Calculated properties

1. clinopyroxene GeMgO3 in C2/c: DFT-LDA calculated maximum bandgap in the neighbourhood of the Fermi energy 2.683 eV, calculated HOMO-LUMO gap 2.683 eV [observed: GeMgO3 (Pbca): optical gap = 5.68 eV (polycrystal, 295 K, diffuse reflectance)]
2. Cu in Fm-3m: r²SCAN average DOS within approximately ±0.4 eV of the Fermi level 0.285 states/eV per atom
3. Ga4AlP2Sb3 in Cm, Se substituting for P (next to 1 Al and 3 Ga), 1 in 6: r2SCAN+D3(BJ) ΔE_sub 0.13 eV
4. Mo5W4 in I4/mmm, vanadium substituting for W, 12.5% V substitution: r2SCAN+SOC average DOS within approximately ±0.4 eV of the Fermi level 0.504 states/eV per atom
5. AgS2Y in P3m1, (11-20) slab, 8.0 Å slab: GGA-PBEsol ionisation energy 5.20 eV
6. AlTi3V2 in Cmmm: GGA-PBEsol V/N 15.0 Å^3/atom
7. Be3ZnCd2Se3Te3 in P31m: MACE-MPA-0 (machine-learned potential) heat of formation -0.53 eV per atom
8. Mg5Pt3 in I4/mcm: r²SCAN average DOS within approximately ±0.4 eV of the Fermi level 0.349 states/eV per atom
9. Al2InN7Sc4 in R-3m: r²SCAN a-axis length 3.119 Å, lattice parameter c 53.24 Å
10. rhombohedral GaLaO3: HSEsol calculated maximum bandgap in the neighbourhood of the Fermi energy 5.396 eV, calculated HOMO-LUMO gap 5.396 eV [observed: GaLaO3 (orthorhombic perovskite, Pnma): band gap = 4.4 eV]
11. Cu2LaSb2 in Cmme, Pb substituting for Sb (PbSb) (4-fold site), 1 out of 12: GGA-PBEsol average DOS within approximately ±0.4 eV of the Fermi level 0.300 states/eV per atom
12. FePt3V2 in Cmmm, (010) slab, 5.7 Å slab: r²SCAN (remark: not the ground state) work function φ 4.86 eV
13. Fe in R-3m: EAM (force field) V/N 12.3 Å^3/atom [observed: Fe (Im-3m): volume = 11.64 Å³/atom (10 K, diffraction)]
14. Ge2Ni2Zr in I4/mmm, (100) slab, 5.7 Å slab: HSE average DOS within approximately ±0.2 eV of the Fermi level 0.509 states/eV per atom
15. Ga2Mg6Mn in P-62m, (10-10) slab, 13.9 Å slab: GGA-PBEsol (remark: not the ground state) average DOS within approximately ±0.2 eV of the Fermi level 0.634 states/eV per atom, largest on-site spin moment 3.412 Bohr magnetons
16. Ge6Mo2W in Fmmm, (100) slab, 4.7 Å slab: r²SCAN average nearest-neighbour interatomic distance 2.632 Å, geometric slab thickness excluding atomic radii 3.193 Å, minimum distance between any two atoms 2.618 Å